DFT results

DFT-PBEsol run on Ni2PtFe3(100) slab (C2/m), 3.8 Å film finished: computed Eg = 0.00 eV
r²SCAN+D3(BJ) run on Bi2Te3 (R-3m) finished: computed Eg = 0.45 eV [measured: band gap 0.13 eV (rhombohedral tetradymite, earlier experiments)]
PBE+D3(BJ) run on Janus SnSSe (P3m1), atomically thin sheet, 2 layers finished: computed Eg = 0.80 eV [measured: SnSSe (alloy, P-3m1): band gap 1.59 eV (nanostructure, diffuse reflectance)]
HSE06@PBE run on AlGa3Zn2O8 (R-3m) finished: computed Eg = 4.63 eV
DFT-PBEsol run on CrAlMo4N6 (R3) finished: computed Eg = 0.00 eV
PBE0 run on TiGeO4(010) slab (Cmmm), 12.9 Å film finished: computed Eg = 3.72 eV
DFT-PBE run on ZnCu2 (I4/mmm) finished: computed Eg = 0.00 eV
DFT-r2SCAN run on LuYO3 (P3m1) finished: computed Eg = 4.75 eV
DFT-HSE06 run on α-dibismuth triselenide, atomically thin sheet, 2 layers finished: computed Eg = 0.92 eV [measured: Bi2Se3 (tetradymite-type layered, R-3m): optical gap 0.52 eV (few layers, film, 6 layers, optical absorption)]
DFT (LDA) run on SnMnGe(100) slab (P4/nmm), 10.8 Å film (remark: not the ground state) finished: computed Eg = 0.00 eV
HSE06@PBE run on Hf2In2O7 (C2/m) finished: computed Eg = 4.25 eV
DFT (LDA) run on 1T-hafnium(IV) selenide, atomically thin sheet, 1 layer finished: computed Eg = 0.46 eV [measured: bulk HfSe2 (P-3m1): band gap 1.1 eV]
HSE06@PBE run on 3R-MoS2 (R3m), sheet, 3 layers finished: computed Eg = 1.51 eV
DFT-PBEsol run on rock-salt lanthanum monoantimonide(001) slab, 6.5 Å film finished: computed Eg = 0.00 eV [measured: bulk LaSb (NaCl type, Fm-3m): band gap 0 eV (a metal, no gap)]
PBEsol0 run on SnGeSi10 (Pm) finished: computed Eg = 1.35 eV
HSE06@PBE run on BiSi2TaO8 (I-4m2), (100) surface, 3.4 Å film finished: computed Eg = 3.36 eV